Calculations on BaLa$_{3}$Pd (Pm$\bar{3}$m) with PET-OMat-S (machine-learned potential) yield a volume per atom of 41.0 Å³ per atom.
With LDA, we obtain for MgS (R3m) a volume per atom of 22.4 Å³ per atom. In the lab, MgS (Fm-3m) shows a volume of 17.61 Å³/atom (diffraction).
Calculations on SO2 (P21) (at 6 GPa) with HSE06+D3 yield a volume per atom of 13.8 Å³ per atom. As measured, SO2 (Aea2) at ambient pressure has a volume of 18.45 Å³/atom (143 K, diffraction).
With PBEsol, we obtain for HgZn5S4Te2 (Cm) a volume per atom of 22.9 Å³ per atom.